Simulation summary

- Ca2CuO2Br2 (I4/mmm): r²SCAN+rVV10 energy of exfoliation 17.6 meV/Å²
- Cu3MnFeS4 (F-43m, #216): r2SCAN calculated E_gap 0.4 eV
- Li5OBr3 (Pmm2): PBE heat of formation -1.6 eV atom⁻¹
- Eu2C6HS (R3m): r2SCAN maximum magnetic moment on an individual atom 6.73 μB, magnetisation μ_0M 1.21 T, magnitude of the spin polarisation of the Fermi-level density of states 37 %, energy of the lowest non-ferromagnetic order relative to the ferromagnetic state 8 meV per magnetic atom
- ZnS2O7 (C2): HSE06 calculated minimum vertical gap between the valence and conduction bands 6.94 eV, density ρ 3.28 g cm⁻³, energy relative to competing phases 32 meV atom⁻¹
- LiMn2O4 (Fd-3m): r2SCAN maximum magnetic moment on an individual atom 2.14 μB, magnetisation μ_0M 0.89 T
- Rb2AuBi (Cmcm): r²SCAN+rVV10 heat of formation -0.5 eV atom⁻¹
- CuNbS2 (P-3m1): r2SCAN average volume per atom 17 Å³ per atom
- KAc2CuSe4 (Cmcm): r²SCAN+rVV10 net spin moment 0.0 Bohr magnetons per atom
- BeCO3 (beryllium carbonate) (C2221, #20): r²SCAN0 calculated minimum vertical gap between the valence and conduction bands 10.93 eV, density ρ 3.14 g cm⁻³, energy relative to competing phases 274 meV atom⁻¹
- Cr(OH)S (I41md, #109): PBE calculated E_gap 1.6 eV
- MnTcO3 (P-1): r²SCAN+U maximum magnetic moment on an individual atom 4.04 μB, magnetisation μ_0M 0.00 T, energy of the lowest non-ferromagnetic order relative to the ferromagnetic state -116 meV per magnetic atom
- V2O3F4 (P1, #1): r²SCAN+U heat of formation -2.6 eV atom⁻¹
- UAuSi (P-6m2, #187): PBE average volume per atom 21 Å³ per atom [lab value: volume = 20.18 Å³/atom (diffraction)]
- Tl2MgF4 (I4/mmm, #139): G0W0@r²SCAN (with r²SCAN's spin-orbit coupling added) calculated minimum direct band gap (G0W0+SOC) 5.91 eV, calculated difference between the direct and fundamental band gaps (G0W0+SOC) 0.00 eV
- Pd2P2O7 (palladium(II) diphosphate) (C2/m, #12): r2SCAN heat of formation -1.6 eV atom⁻¹
- HfMoB2 (Amm2, #38), (111) surface: r2SCAN specific surface energy 3.0 J/m2
- URuGe (Pnma, #62): r2SCAN (remark: the magnetic order is undecided) maximum magnetic moment on an individual atom 1.72 μB, magnetisation μ_0M 0.41 T, magnitude of the spin polarisation of the Fermi-level density of states 66 %, energy of the lowest non-ferromagnetic order relative to the ferromagnetic state 0.0 meV per magnetic atom
- NaSrRu8O16 (P4/m, #83): r2SCAN density ρ 7.02 g cm⁻³, energy relative to competing phases 40 meV atom⁻¹, crystal binding energy relative to isolated atoms 5.12 eV atom⁻¹, total density of states (TDOS) at E_F 0.30 per eV per atom
- GeSb2Te4 (GST-124) (R3m, #160): r²SCAN+rVV10 average volume per atom 31 Å³ per atom
- Mn3Cl8 (C2/m, #12): r²SCAN+U heat of formation -1.3 eV atom⁻¹
- Li2CdAl2Te5 (Cm): HSEsol heat of formation -0.8 eV atom⁻¹
- Tl2Ba2CaNi2O8 (I4/mmm): r2SCAN maximum magnetic moment on an individual atom 0.61 μB, magnetisation μ_0M 0.07 T, magnitude of the spin polarisation of the Fermi-level density of states 10 %, energy of the lowest non-ferromagnetic order relative to the ferromagnetic state 0.0 meV per magnetic atom
- SrLaCuFeO5 (Pmmm, #47): r²SCAN+U heat of formation -2.4 eV atom⁻¹
- HB3O5 (P21, #4): r2SCAN density ρ 2.93 g cm⁻³, energy relative to competing phases 37 meV atom⁻¹, crystal binding energy relative to isolated atoms 6.17 eV atom⁻¹
- UTiO5 (C2/c, #15): r²SCAN+rVV10 heat of formation -3.3 eV atom⁻¹
- SnTaOF5 (P-1, #2): r²SCAN+rVV10 average volume per atom 14 Å³ per atom
- Mn3Pd4Sn (I4/mmm, #139): r2SCAN density ρ 9.38 g cm⁻³, crystal binding energy relative to isolated atoms 4.16 eV atom⁻¹, total density of states (TDOS) at E_F 0.475 per eV per atom
- BaSrFe2O5 (Immm, #71): r2SCAN calculated E_gap 0.8 eV
- TlS (thallium monosulfide) (C2, #5): r²SCAN+rVV10 net spin moment 0.0 Bohr magnetons per atom
- NaInTe2 (Ibam, #72): r²SCAN+rVV10 bulk elastic modulus 23 GPa
- TiAsTe (Immm, #71): r²SCAN+rVV10 calculated E_gap 0.0 eV